First-principles data

r2SCAN+U predicts that vanadium(III) oxide in Ibca, orthorhombic has a V/N of 10 A^3/atom. In the lab, V2O3 (R-3c) shows a volume of 9.86 Å³/atom (diffraction).

RPBE gives the (0001) surface of Pt2S3 in R-3m (remark: on (0001), next to S) a dissociative adsorption barrier of gas-phase CO₂ (RPBE) of 4.024 eV and a DFT-RPBE transition state energy for dissociative chemisorption of CO₂ of 4.02 eV.

HSE06 gives barium trisulfide in P-42₁m, tetragonal a V/N of 25 A^3/atom. As measured, BaS3 (P21212) has a volume of 24.16 Å³/atom (diffraction).

HSE06 predicts that CaNbO₄ in P-1, triclinic has a theoretical minimum direct band gap of 4.76 eV and a theoretical band gap with SOC of 4.70 eV.

r²SCAN gives Nb₄WSi₃ in I4/mcm, tetragonal an enthalpy of formation of -0.6 eV per atom.

RPBE gives Gd₃AlO₆ in Cmc2₁, orthorhombic (compare: mixture) a V_RPBE of 14.30 A^3/atom, an energy of formation E_f at the RPBE level of -3.181 eV per atom and a maximum local magnetic moment (RPBE) of 6.81 μB.

r²SCAN gives Ra3Er2O5Cl2 in I4/mmm a V/N of 21 A^3/atom.

r²SCAN predicts that a (110)-oriented Dy₂Ta₃Ge₄ surface in P2₁/c, monoclinic has a work function of 3.0 eV.

r²SCAN gives Zr5Ge2Bi2 in Cmce a mass density of 8.49 g/cm³, an energy above the convex hull of competing phases of -5 meV atom⁻¹, a cohesive energy of 5.25 eV per atom and a DOS at EF of 0.61 per eV per atom.

r²SCAN predicts that MgTa₂N₃ in Immm, orthorhombic has a modulus of rigidity (G) of 162 GPa and a Young modulus of 411 GPa.

r²SCAN predicts that ZrIr₂Zn in Fm-3m, cubic has a V/N of 16 A^3/atom.

r²SCAN predicts that TaCo₆Al₅ in Cmmm, orthorhombic has a mass density of 7.72 g/cm³, an energy above the convex hull of competing phases of 32 meV atom⁻¹, a cohesive energy of 5.02 eV per atom and a DOS at EF of 0.32 per eV per atom.

r²SCAN gives the (111) surface of MgPt3 in Pm-3m a surface energy per unit area of 1.6 J m-2.

r²SCAN gives a (111)-oriented Ag₃In(PO₄)₂ surface in C2/m, monoclinic a surface energy per unit area of 0.5 J m-2.

r2SCAN+rVV10 gives CaLaMg in P4/nmm, tetragonal a mass density of 3.32 g/cm³, an energy above the convex hull of competing phases of 23 meV atom⁻¹, a cohesive energy of 2.81 eV per atom and a DOS at EF of 0.79 per eV per atom.

r2SCAN+rVV10 gives Hf₃GeO₈ in I-42m, tetragonal a net spin moment of 0.0 μB per atom.

r2SCAN+rVV10 predicts that a (0001)-oriented YPt₂Sn surface in P6₃/mmc, hexagonal has a surface energy per unit area of 1.7 J m-2.

r²SCAN predicts that SrPtSi in P2₁3, cubic has a net spin moment of 0.0 μB per atom.

the study of doping limits (r2SCAN, against HSE06's band edges) predicts that B3 beryllium telluride has a CBM energy minus n-type Fermi-level pinning energy of 0.62 eV and a VBM-referenced Fermi energy at the hole-doping limit of -0.96 eV.

r²SCAN predicts that Zr₄MnCu in P4/mcc, tetragonal has a modulus of rigidity (G) of 11 GPa and a Young modulus of 31 GPa.

r2SCAN0 predicts that BaTe₂O₆ in Cmcm, orthorhombic has an enthalpy of formation of -1.6 eV per atom.

HSE06+D3 predicts that Sb₂Te₂S in R-3m, rhombohedral has a V/N of 28 A^3/atom.

r2SCAN with independent particles and r2SCANh's gap gives Li₃TlNb₈O₂₂ in P1, triclinic (gap: own, wavelength: 589, thickness: 500) a polarization anisotropy of the absorption onset of 0.23 eV, an α at λ = 589 nm of 0.00 per μm, a photovoltaic efficiency limit for an absorber thickness of 500 nm of 2.0 %, an independent-particle electronic dielectric constant of 5.27 and a V-number of 17.6.

PBEsol predicts that Mn₂FeSi in F-43m, cubic has a net spin moment of 0.0 μB per atom.